First-principles data

crystal  symmetry  system  theory  remark  result  expt.
TiSiC2  P63mc  +3% biaxial strain in the (0001) plane  PBE  without LO-TO splitting  highest zone-center phonon frequency 761 cm-1  -
HfP2S6  Fdd2  -  MACE-MPA-0 (machine-learned potential)  -  volume 28 Å³/atom  -
AsBiGaIn  No. 160  -  PET-OMAD-S (machine-learned potential)  -  lowest optical phonon at the zone centre (negative if imaginary) 32.79 cm⁻¹  -
In4SSe2Te  -  2D slab  GLLB-SC  -  mean electron effective mass 0.22 m_e  -
InO3Sc  No. 155  -  r2SCAN  -  calculated band gap 3.5 eV  -
Al2NP  R3m  -  LAK  doubtful: the gap is so narrow that the bands may be inverted  hole mass (harmonic mean over directions) 0.390 m_e  -
C6Si5Sn  No. 156  -3% axial strain in the [0001] direction  PBEsol  -  energy relative to the unstrained cell 15.77 meV/atom; uniaxial stress, positive in tension -15.13 GPa  -
CdCl6Cs2Sn  No. 123  -  PBE  -  hole mass (harmonic mean over directions) 0.202 m_e  -
Al5CoNi3Ru  No. 38  -  LDA  -  density of states within about 0.2 eV of the Fermi level 0.570 states/eV per atom; spin polarisation near the Fermi level -1.31 %; largest spin moment on one atom 0.178 μB  -
SiSSe  P3m1  +2.25% shear strain between [1-100] and [0001]  PBE+D3(BJ)  -  lowest optical phonon at the zone centre (negative if imaginary) 177.3 cm⁻¹; mean electronic relative permittivity 8.597; long-wavelength refractive index (mean over directions) 2.932  -
MnPbSe2  No. 141  -  HSE06  -  largest spin moment on one atom 4.528 μB  -
P2W  No. 12  biaxially strained by -1% in the (001) plane  WC  -  density of states within about 0.2 eV of the Fermi level 0.269 states/eV per atom  -
BaCd4La  F-43m  +0.75% uniaxial strain along [001]  PET-OMAD-S (machine-learned potential)  -  energy relative to the unstrained cell 0.226 meV/atom; uniaxial stress, positive in tension 0.363 GPa  -
wurtzite GaP  -  -  PBEsol  -  mean electron effective mass 0.17 m_e  GaP (F-43m): electron mass = 0.25 m_e (n-type, cyclotron mass, B along [100], pulsed-field cyclotron resonance)
wurtzite MgTe  -  biaxially strained by +1.2% in the (0001) plane  PET-MAD-S 1.6 (machine-learned potential)  -  volume 34 Å³/atom  unstrained MgTe (P63mc): volume = 32.42 Å³/atom (diffraction)
GeO6Si2  No. 21  biaxially strained by +1.5% in the (001) plane  vdW-DF2  doubtful  hole mass (harmonic mean over directions) 2.801 m_e  -
Y2Sc2AlIn3N8  P2  -  CHGNet 0.3.0 (machine-learned potential)  -  volume 13 Å³/atom  -
delta-NW  -  biaxially strained by +1.2% in the (0001) plane  PBE  -  density of states within about 0.2 eV of the Fermi level 0.519 states/eV per atom; mean Fermi velocity 6.909 10⁵ m/s; energy relative to the unstrained cell 5.364 meV/atom; mean in-plane stress, positive in tension 7.146 GPa  -
Cd2TiSnO6  R3  -  mBJ  doubtful  mean electron effective mass 0.60 m_e  -
In2AlP3  P3m1  -  PBE0@PBE  -  calculated smallest direct gap 2.605 eV  -
ordered Al2Se1.5Te1.5  No. 10  -  LDA  -  density of states within about 0.2 eV of the Fermi level 0.169 states/eV per atom  -
A15 V3Si  Pm-3n  +1.5% biaxial strain in the (001) plane  PW91  doubtful: the average over energy may be far from the value at the Fermi level itself, and can even change the other way  density of states within about 0.2 eV of the Fermi level 1.400 states/eV per atom  -
CLi6Se  No. 187  -  PBEsol  -  volume 13 Å³/atom  -
AlAsGa2P2  No. 156  -  PBEsol  doubtful: it includes the strain energy of another functional's geometry  formation energy -0.4 eV/atom  -